{"formula": "As2CdPt", "sg": "R3m", "xc": "PET-MAD-S 1.6 (machine-learned potential)", "remark": "without LO-TO splitting", "maximum zone-center phonon frequency (no LO-TO splitting) [cm⁻¹]": 226}
{"formula": "Ag3Cu2PdSn2", "sg": "Pm", "case": "biaxial ε_∥ = -1%, (100) plane", "xc": "DFT-PBEsol", "d_max from Pd to its first coordination shell [Å]": 2.992, "out-of-plane strain ε_⊥ for the (100) orientation [%]": 1.253}
{"formula": "Ag2NiSn", "sg": "Pm", "xc": "DFT-PBE", "unit-cell parameter a [Å]": 5.586, "b-axis length [Å]": 4.483, "cell length c [Å]": 5.633, "density [g/cm³]": 9.329, "nearest-neighbor distance averaged over all atoms [Å]": 2.672, "β (conventional cell) [degrees]": 97.12}
{"formula": "BiFe2LaO6", "sg": "R3", "case": "ferromagnetic (0001) planes stacked antiferromagnetically", "measured": "BiFe2LaO6 (orthorhombic perovskite, Pnma): band gap 2.17 eV (ceramic, UV-Vis-NIR diffuse reflectance)", "xc": "DFT-PBEsol", "theoretical minimum direct band gap [eV]": 0.619}
{"formula": "PtSiCSn", "sg": "R3m", "case": "on the lattice of PbSiCSn", "xc": "rev-vdW-DF2", "remark": "doubtful", "electronic DOS in a window of about ±0.2 eV centered on the Fermi energy [states/eV per atom]": 0.288}
{"formula": "AgBi2In", "sg": "Immm", "case": "biaxial ε_∥ = -2%, (001) plane", "xc": "DFT-PBE", "unit-cell parameter a [Å]": 3.470, "b-axis length [Å]": 4.584, "cell length c [Å]": 14.25, "density [g/cm³]": 9.387, "nearest-neighbor distance averaged over all atoms [Å]": 2.996, "smallest first-neighbour distance of bismuth [Å]": 3.118}
{"formula": "ordered LiTa0.5Nb0.5O3", "sg": "R-3", "case": "shear strain of +3.38% between the [11-20] and [1-100] directions", "xc": "HSE06@PBE", "theoretical minimum direct band gap [eV]": 4.782}
{"formula": "CdMg2Te6W", "sg": "Imm2", "xc": "SCAN", "remark": "doubtful: it includes the strain energy of another functional's geometry", "E_form [eV atom⁻¹]": -0.09}
{"formula": "beta-tellurium trioxide", "case": "external pressure of 15 GPa", "xc": "DFT-PBE", "volume strain ε_V [%]": -11.96}
{"formula": "Co12P7Ta2", "sg": "P-6", "xc": "SevenNet-0 (machine-learned potential)", "incompressibility [GPa]": 216}
{"formula": "L10 FeNi", "case": "external pressure of 9 GPa", "measured": "Fe0.5Ni0.5 (alloy, Fm-3m) at ambient pressure: saturation moment per atom 1.69 μB (experimental value quoted from Swartzendruber et al.)", "xc": "DFT-r2SCAN", "magnetization M [μ_B/atom]": 1.73}
{"formula": "ordered CdSn0.5Ge0.5As2", "sg": "I-4", "xc": "DFT-PBEsol", "E_form [eV atom⁻¹]": -0.07}